[r²SCAN] Sn5Ge7 in P3m1: a-axis lattice constant = 4.266 Å, unit-cell parameter c = 21.22 Å
[r²SCAN] VTi3C3N in R3m: a-axis lattice constant = 3.013 Å, unit-cell parameter c = 29.42 Å, ρ = 5.267 g/cm3, average nearest-neighbor distance = 2.114 Å, minimum atomic pair distance r_min = 2.094 Å
[HSE] ordered Ba0.5Sr0.25Ca0.25S in P2/m, Se(S) center (next to 3 Ba, 2 Ca and 1 Sr), 12.5% Se-doped: a-axis lattice constant = 7.552 Å, b-axis lattice constant = 4.356 Å, unit-cell parameter c = 7.579 Å, ⟨dNN⟩ (dopant site, 6-fold coordination) = 3.125 Å, relative change in volume per atom = 1.430 %
[r²SCAN] Al2Ni4TiSc in P4/mmm, In(Al) center (14-fold site), on 1 of 8 sublattice sites: a-axis lattice constant = 4.200 Å, unit-cell parameter c = 5.993 Å, ⟨dNN⟩ (dopant site, 14-fold coordination) = 2.837 Å, relative change in volume per atom = 1.426 %
[r²SCAN] In2Pt9W in P4/mmm, Zn(Pt) center (site 1 of 4), 5.56% Zn-doped: a-axis lattice constant = 4.003 Å, unit-cell parameter c = 11.89 Å, ⟨dNN⟩ (dopant site, 12-fold coordination) = 2.741 Å, relative change in volume per atom = -0.155 %
[r²SCAN] Cd7Se3Te4 in P1, Sb substituting for Te (site 2 of 4), 1 in 8: a-axis lattice constant = 4.452 Å, b-axis lattice constant = 7.798 Å, unit-cell parameter c = 13.65 Å, ⟨dNN⟩ (dopant site, 4-fold coordination) = 2.772 Å, relative change in volume per atom = -0.268 %
[r²SCAN] CdY2Ge2 in P4/mbm: a-axis lattice constant = 7.307 Å, unit-cell parameter c = 4.189 Å
[GGA-PBEsol] Ir2PuSi2 in P4/nmm (remark: not the ground state): a-axis lattice constant = 4.089 Å, unit-cell parameter c = 9.840 Å, ρ = 13.82 g/cm3, average nearest-neighbor distance = 2.532 Å, minimum atomic pair distance r_min = 2.368 Å
[r²SCAN] Ga2NiY in Cmcm: a-axis lattice constant = 4.073 Å, b-axis lattice constant = 10.14 Å, unit-cell parameter c = 6.626 Å, ρ = 6.966 g/cm3, average nearest-neighbor distance = 2.563 Å, minimum atomic pair distance r_min = 2.468 Å [experimental value: a = 4.131, b = 10.05, c = 6.62 Å (diffraction, on the paper's own axes)]
[r²SCAN+D3(BJ)] TaHfS2Se2 in C2/m: a-axis lattice constant = 13.58 Å, b-axis lattice constant = 3.532 Å, unit-cell parameter c = 6.155 Å
[r²SCAN] orthorhombic TiCaO3 in Pnma, Sc(Ca) center, on 1 of 8 sublattice sites: a-axis lattice constant = 5.459 Å, b-axis lattice constant = 7.602 Å, unit-cell parameter c = 5.322 Å, ⟨dNN⟩ (dopant site, 8-fold coordination) = 2.346 Å, relative change in volume per atom = -0.891 %
[r²SCAN] AlGa5N5As in Cm, C(N) center (site 3 of 5), on 1 of 15 sublattice sites: a-axis lattice constant = 12.30 Å, b-axis lattice constant = 3.251 Å, unit-cell parameter c = 7.977 Å, ⟨dNN⟩ (dopant site, 4-fold coordination) = 1.947 Å, relative change in volume per atom = 0.007 %
[GGA-PBEsol] DySe in Fm-3m: a-axis lattice constant = 5.759 Å, ρ = 8.399 g/cm3, average nearest-neighbor distance = 2.879 Å, minimum atomic pair distance r_min = 2.879 Å [experimental value: a = 5.69 Å (NaCl type, 298 K)]
[HSE] BaLiBO3 in P21/c, Ge(B) center, on 1 of 8 sublattice sites: a-axis lattice constant = 6.627 Å, b-axis lattice constant = 7.128 Å, unit-cell parameter c = 7.629 Å, ⟨dNN⟩ (dopant site, 3-fold coordination) = 1.747 Å, relative change in volume per atom = 3.663 %
[HSE] LaTaO4 in Cmc21, Cu substituting for Ta, 1 in 4: a-axis lattice constant = 3.908 Å, b-axis lattice constant = 14.44 Å, unit-cell parameter c = 5.568 Å, ⟨dNN⟩ (dopant site, 6-fold coordination) = 1.895 Å, relative change in volume per atom = -4.470 %
[r²SCAN] AlGa2B2P5 in Cm, S(P) center (site 5 of 5), 20% S-doped: a-axis lattice constant = 11.83 Å, b-axis lattice constant = 3.799 Å, unit-cell parameter c = 8.688 Å, ⟨dNN⟩ (dopant site, 3-fold coordination) = 2.071 Å, relative change in volume per atom = 1.756 %
[r²SCAN] Zn3Cu2Pt in P-3m1, Hg(Zn) center (next to 7 Cu, 1 Pt and 6 Zn), on 1 of 18 sublattice sites: a-axis lattice constant = 4.238 Å, unit-cell parameter c = 10.34 Å, ⟨dNN⟩ (dopant site, 14-fold coordination) = 2.809 Å, relative change in volume per atom = 1.581 %
[r²SCAN] Cu2GeS3 in Imm2, B(Ge) center, on 1 of 5 sublattice sites: a-axis lattice constant = 3.643 Å, b-axis lattice constant = 10.98 Å, unit-cell parameter c = 5.287 Å, ⟨dNN⟩ (dopant site, 4-fold coordination) = 1.980 Å, relative change in volume per atom = -3.720 %
[r²SCAN] ZnPd3Y2Si4 in P-4m2, Co(Pd) center (4-fold site), on 1 of 12 sublattice sites: a-axis lattice constant = 4.063 Å, unit-cell parameter c = 10.23 Å, ⟨dNN⟩ (dopant site, 4-fold coordination) = 2.353 Å, relative change in volume per atom = -0.931 %
[r²SCAN] delta-SnAu, W(Au) center, on 1 of 16 sublattice sites: a-axis lattice constant = 4.336 Å, unit-cell parameter c = 5.612 Å, ⟨dNN⟩ (dopant site, 8-fold coordination) = 2.791 Å, relative change in volume per atom = -0.687 %
[GGA-PBEsol] Cu5Rh, film, in (010) orientation,, ≈7-Å-thick layer: a-axis lattice constant = 5.098 Å, b-axis lattice constant = 7.964 Å, average nearest-neighbor distance = 2.493 Å, thickness excluding van der Waals radii = 5.446 Å
[r²SCAN] AlZr4N2 in Cmcm: a-axis lattice constant = 3.368 Å, b-axis lattice constant = 11.26 Å, unit-cell parameter c = 11.70 Å
[GGA-PBEsol] B2 CuPd in Pm-3m, Al(Pd) center, on 1 of 16 sublattice sites: a-axis lattice constant = 2.959 Å, ⟨dNN⟩ (dopant site, 8-fold coordination) = 2.553 Å, relative change in volume per atom = -0.303 %
[r²SCAN] ordered In0.5Ga0.5N in Amm2: a-axis lattice constant = 3.342 Å, b-axis lattice constant = 13.47 Å, unit-cell parameter c = 9.483 Å